Simulation summary

- Ca₄AuSb₃ (space group C2/m, #12): r²SCAN net magnetization 0.00 μB/atom
- LiFe2Pt9 (space group P4/mmm): r²SCAN mean atomic volume 14.5 Å^3/atom
- Ag₂HgSnTe₄ (space group I4̄2m, #121): r²SCAN+rVV10 computed energy gap 0.00 eV
- CrTiF8 (space group P21): r²SCAN+U+rVV10 mean atomic volume 11.8 Å^3/atom
- diamond cubic silicon: HSE06, without spin-orbit coupling computed band gap Eg in the photovoltaic cell 1.14 eV; vs measured: band gap 1.1 eV (diamond cubic)
- NbVS₃ (space group P1̄, #2): r²SCAN+rVV10 mass per unit volume 4.51 g cm⁻³, energy above the lowest-energy combination of other phases 104 meV atom⁻¹, cohesive energy per atom 5.46 eV atom⁻¹, electronic density of states at the Fermi level N(EF) 0.37 per eV per atom
- chromium(II) iodide (CrI₂) (space group I4₁/amd, #141): r²SCAN+rVV10 mean atomic volume 33.2 Å^3/atom; vs measured: CrI2 (Cmc21): volume 33.43 Å³/atom (diffraction)
- Bi₂Pa₂NpHfO₁₂ (space group C2/m, #12): HSE (remark: the magnetic order is undecided) net magnetization 0.00 μB/atom